Simulation summary

* ZnSeF [C2, no. 5], +0.8% biaxial strain parallel to (001): PBEsol calculated Eg (direct) 1.519 eV
* MgSiPSb [I212121, no. 24]: evGW@r2SCAN calculated Eg (direct) 1.540 eV
* GeAsSe [Pnna, no. 52], under biaxial strain of +3% in the (001) plane, other dimensions fixed: r2SCAN+D3(BJ) calculated Eg (direct) 1.725 eV
* Sr2ZnO3 [Immm, no. 71]: DD-r2SCANH calculated Eg (direct) 4.736 eV
* ScNaTe2 [R3m, no. 160]: PBEsol calculated Eg (direct) 1.047 eV
* zinc-blende ZnS, -2% biaxial strain parallel to (110): DD-PBE0 calculated Eg (direct) 3.398 eV [experiment: unstrained ZnS (cubic, F-43m): band gap = 3.8 eV (single crystal)]
* ordered K0.2Na0.8F [R-3m, no. 166]: HSE06 calculated Eg (direct) 8.277 eV
* FrRb2Ag3Sb2 [R-3m, no. 166]: MS0 calculated Eg (direct) 1.478 eV
* GeSiO4 [Cmmm], at 9 GPa: HSE06 calculated Eg (direct) 5.714 eV
* NbPtAl [F-43m, no. 216]: HSE06 (remark: doubtful) calculated Eg (direct) 0.694 eV
* NbSbP2O10 [P4mm, no. 99], -0.8% biaxial strain parallel to (001): r²SCAN calculated Eg (direct) 2.498 eV
* MgCd3O4 [Pmmm]: HSE06 calculated Eg (direct) 1.434 eV
* BaTiNb2O8 [P-3m1], -3% uniaxial strain along [11-20]: HSE06 calculated Eg (direct) 4.497 eV
* ordered AlP0.8As0.2 [Imm2, no. 44], under an applied pressure of 8 GPa: HSE06 calculated Eg (direct) 1.955 eV
* ScAlO3 [P21/m], -3% biaxial strain in the (100) plane: SCAN0 calculated Eg (direct) 8.067 eV
* AlAsO4 [P21]: HISS+SOC calculated Eg (direct) 7.586 eV
* RbKAuP [Ama2, no. 40]: HSE06 calculated Eg (direct) 1.559 eV
* Mg2CdZnO4 [P-4m2, no. 115], uniaxial strain ε = +1% along [001]: WC calculated Eg (direct) 1.300 eV
* Rb2SeBr4 [I4/mmm, no. 139]: GW (G0W0@PBE) calculated Eg (direct) 3.892 eV
* Ga2SeTe2 [Imm2, no. 44], +3% biaxial strain parallel to (001): LDA calculated Eg (direct) 0.803 eV [experiment: unstrained Ga2SeTe2 (defect zincblende, vacancies without long-range order, F-43m): band gap = 1.27 eV (optical transmission and reflectance)]
* Mg2CdHgS2Se2 [Pmm2, no. 25], +3% biaxial strain parallel to (010): HSE06 calculated Eg (direct) 1.985 eV
* HgGaBr [P3m1, no. 156]: HSE06 calculated Eg (direct) 2.023 eV
* SrGe2Te3 [P-3m1, no. 164], lattice fixed to that of SrSn2Te3: HSE06 calculated Eg (direct) 1.643 eV
* tin(IV) oxide (SnO2) [C2/m, no. 12]: HSEsol calculated Eg (direct) 3.488 eV [experiment: SnO2 (tetragonal, P42/mnm): band gap = 3.6 eV]
* ordered ReAs1.5P2.5 [P1, no. 1]: HSE06 calculated Eg (direct) 0.511 eV, harmonic mean of the directional hole effective masses 0.356 m_e
* Be3Zn2SeTe4 [R3m, no. 160], uniaxial strain ε = -0.75% along [11-20]: HSE06 calculated Eg (direct) 2.167 eV
* IO2F [Cc], +3% biaxial strain in the (010) plane, other dimensions held: HSE06+D3(BJ) (remark: doubtful: it relaxed to a cell whose proportions differ from the given one's by over 8%) calculated Eg (direct) 4.386 eV, E_strain 4.005 meV/atom, average in-plane normal stress (+ tensile, − compressive) 1.226 GPa
* Mg2SeTe [P3m1], at 4.5 GPa: PBEsol calculated Eg (direct) 1.917 eV
* red copper oxide (Cu2O) [Pn-3m, no. 224]: LDA calculated Eg (direct) 0.501 eV [experiment: band gap = 2.06 eV (cuprite)]
* Mg2PbSiSb4 [I-4, no. 82], -0.8% biaxial strain parallel to (001): r²SCAN calculated Eg (direct) 0.588 eV
* Hg8SeTe7 [P3m1]: r2SCAN0 calculated Eg (direct) 0.513 eV
* HfZrTiS6 [P3m1, no. 156], uniaxial strain ε = +1.5% along [11-20]: HSE06+D3(BJ) calculated Eg (direct) 0.998 eV, E_strain 2.053 meV/atom, uniaxial tensile stress (negative in compression) 2.145 GPa